Simulation summary

compound  symmetry  case  functional  remark  result  experiment
calcium iron arsenide (CaFe<sub>2</sub>As<sub>2</sub>)  I4/mmm  (001)-oriented surface  r²SCAN  -  E<sub>vac</sub> − E<sub>F</sub> 1.77 eV  work function = 2.7 eV (122-type iron arsenide, (001) face, photoemission spectroscopy)
LiTiMoO4  P4122  -  r2SCAN+U  -  magnetic moment per atom 0.00 μB/atom  -
indium gallium sulfide InGa<sub>3</sub>S<sub>4</sub>  P2<sub>1</sub>/m  -  HSE06  -  computed electronic band gap 2.40 eV  -
Hf2Al3  Fdd2  (311) surface  r²SCAN  -  surface formation energy 2.09 J m⁻²  -
scandium selenide ScSe<sub>2</sub>  Pnnm  -  r²SCAN  -  mass density 4.59 g/cm^3; cohesive energy of the solid 4.61 eV atom⁻¹  -
Y<sub>2</sub>HPO<sub>2</sub>  Cmcm  -  r2SCAN+D4  -  mass density 4.55 g/cm^3  -
PbNd3Sn3TaO14  P21, no. 4  -  HSE06  4f levels left out  computed lowest direct bandgap 4.08 eV  -
C-type yttrium sesquioxide  -  -  HSE06  -  computed lowest direct bandgap 5.72 eV; bandgap calculated with spin–orbit coupling (SOC) 5.68 eV; mass density 5.05 g/cm^3; energy relative to the most stable decomposition products -580 meV atom⁻¹  band gap = 5.7 eV, band gap = 5.6 eV (approximate value), density = 5 g/cm³ (cubic)
indium tin oxide InSnO<sub>2</sub>  I4mm  -  r²SCAN  -  volume 20.8 A^3/atom  -
Co<sub>2</sub>TeO<sub>6</sub>  P4<sub>2</sub>/mnm  -  r²SCAN  -  magnetic moment per atom 0.00 μB/atom  -
potassium thallium phosphide K<sub>2</sub>TlP<sub>7</sub>  Cc  -  r2SCAN+rVV10  -  enthalpy of formation -0.33 eV atom⁻¹  -
copper gallium aluminum fluoride CuGaAlF<sub>7</sub>  Imma  -  r2SCAN+D4  -  mass density 3.95 g/cm^3; energy relative to the most stable decomposition products 112 meV atom⁻¹  -